DFT results

According to HSEsol, ordered Sn0.5Si0.5O2 (Cmmm) has a calculated bandgap of 3.53 eV. According to HSE06 hybrid DFT, a 2D slab of CuNi2I6 (remark: doubtful: the k-mesh, or the interpolation on it, may be too coarse) has a calculated bandgap of 0.00 eV. At the HSE06@PBE level, Pb2HfSnO6 (Pmm2) (under biaxial strain of +3.6% in the (001) plane, other dimensions fixed) shows a calculated bandgap of 3.15 eV. According to GW (G0W0 from PBE), zinc-blende ZnS has a calculated bandgap of 3.42 eV. Experimentally, ZnS (F-43m) has a band gap of 3.7 eV (zinc blende). According to DFT-LDA, AgIn3 (Immm) has a calculated bandgap of 0.00 eV. According to DFT (PBE), ZnHgSSe (P3m1) (at 0.5 GPa) has a calculated bandgap of 0.20 eV. According to GW (G0W0 from PBE), rock-salt zinc monoxide ((001) plane strained biaxially by -1%) has a calculated bandgap of 2.14 eV. When unstrained ZnO (wurtzite, P63mc) is measured, the band gap is 3.37 eV. At the HSEsol level, rhombohedral bismuth iron oxide (R3c) shows a calculated bandgap of 3.30 eV. According to GLLB-SC, ordered Hf0.5Zr0.5I2Cl2 (P2) (in the unit cell of HfZrBr4Cl4) has a calculated bandgap of 2.57 eV. At the DFT (PBEsol) level, 3R-calcium digermanide (R-3m) shows a calculated bandgap of 0.00 eV. At the HSE06@PBE level, Li2CO3 (P63/m) shows a calculated bandgap of 7.09 eV. Measurements on Li2CO3 (C2/c) find an optical gap of 7.5 eV (roughly, between 7.1 and 7.6 eV by the onset's assumed shape, at 295 K, by reflection electron energy loss spectroscopy). According to HSE06@PBE, carbon dioxide (CO2) (P3_221) has a calculated bandgap of 8.47 eV. According to GW (G0W0 from LDA), HfSSe (P3m1) (+1% biaxial strain in the (0001) plane) has a calculated bandgap of 1.30 eV. According to SCAN, AlBNP (P-6m2) (under biaxial strain of +1.5% in the (0001) plane, other dimensions fixed) has a calculated bandgap of 0.72 eV. According to PBE+D3, BiInGa2O6 (R3) (+1.2% shear strain between [1-100] and [0001]) has a calculated bandgap of 1.90 eV. At the HSE06@PBE level, NaAg3I4 (P-43m) ((001) plane strained biaxially by -0.75%) shows a calculated bandgap of 2.88 eV.